DFT results

We ran r²SCAN+rVV10 on Cu3P4S3I3 (Pnma) and found that its volume is 25.7 Å³/atom.
We ran the study of adsorption in HSE06 (starting from r²SCAN's structures) on Ga2Se3 (10-10) (P61) (slab: large) and found that its adsorption energy of CO by HSE06 is -0.28 eV.
When ordered Rb0.5K0.5Si (P23) is calculated with DFT (r2SCAN), the density is 2.26 g/cm³, the energy above competing phases is 4 meV/atom and the cohesive energy is 2.87 eV/atom.
When V3Si2O8 (Cmce) is calculated with hybrid DFT (HSE06), the volume is 10.1 Å³/atom.
We ran DFT (r2SCAN) on CuPS (Pbcn) and found that its volume is 17.3 Å³/atom.
We ran r²SCAN+U on PtTi2O6 (P42/mnm) and found that its bulk modulus is 244 GPa.
When CdBe4Te5 (I-4m2) is calculated with DFT (r2SCAN), the magnetic moment is 0.00 μB/atom.
When LiHf2ZrRu2Ir3Al2Si (P3m1) is calculated with TASK, the computed excess of the least direct gap over the band gap in TASK is 0.05 eV.
When Ba3Ca3CuSb2 (P-62m) is calculated with DFT (r2SCAN), the density is 4.27 g/cm³, the energy above competing phases is 60 meV/atom, the cohesive energy is 3.10 eV/atom and the states at Fermi level is 0.49 per eV per atom.
We ran r²SCAN+U on CeV2O7 (Pa-3) and found that its density is 2.95 g/cm³ and its energy above competing phases is 13 meV/atom.
We ran DFT (r2SCAN) on CuAu3 (Pm-3m) and found that its mean surface energy of the equilibrium shape is 1.06 J/m², its share of the equilibrium shape on its main form of face is 43 %, its flatness of the equilibrium shape is 1, its elongation of the equilibrium shape is 1, its sphericity of the equilibrium shape is 0.96 and its formation energy of a 5 nm particle is 0.112 eV per atom.
We ran DFT (r2SCAN) on ScHf7N10 (P1) and found that its volume is 12.7 Å³/atom.
When Be5TiN4 (Pmmn) is calculated with DFT (r2SCAN), the volume is 7.2 Å³/atom.
When Sr2Ca2Be3(SO4)F12 (P-4m2) is calculated with DFT (r2SCAN), the bulk modulus is 75 GPa.
When GaSiTe (R-3m) is calculated with r²SCAN+rVV10, the computed least direct gap is 1.25 eV.
When NaGdI4 (P2/c) is calculated with PBEsol ΔSCF, scaled to measurement, the estimated energy of Ce³⁺'s lowest 4f-5d absorption is 3.37 eV.